Calculated properties

Task: estimate the HSE06+D3 result for AgSi2As3 [Cmc2_1] (remark: without LO-TO splitting).
Answer: highest Γ-point phonon frequency 437 cm-1

Task: estimate the r²SCAN+U result for Na4Li2Fe3(PO4)4 [P-1] (remark: without LO-TO splitting).
Answer: highest Γ-point phonon frequency 1131 cm-1

Task: estimate the r²SCAN0 result for CaHgO2 [Cmcm] (remark: without LO-TO splitting).
Answer: highest Γ-point phonon frequency 770 cm-1

Q: What does r2SCAN give for Hf15SiO32 [I-42m] (remark: without LO-TO splitting)?
A: The highest Γ-point phonon frequency is 878 cm-1.

Q: What does r2SCAN give for TiGeF6 [Cc] (remark: without LO-TO splitting)?
A: The highest Γ-point phonon frequency is 753 cm-1.

Task: estimate the r2SCAN result for LiSrAsO4 [P31c] (remark: without LO-TO splitting).
Answer: highest Γ-point phonon frequency 909 cm-1

When MgV2O6 (C2/m) is measured, the highest zone-centre phonon is 922 cm⁻¹ (monoclinic brannerite-type, powder, 300 K, Raman).
Q: What does r2SCAN give for brannerite-type MgV2O6 (remark: without LO-TO splitting)?
A: The highest Γ-point phonon frequency is 962 cm-1.

Task: estimate the r²SCAN+U result for FeTa2O6 [P4_2/mnm] (remark: without LO-TO splitting).
Answer: highest Γ-point phonon frequency 890 cm-1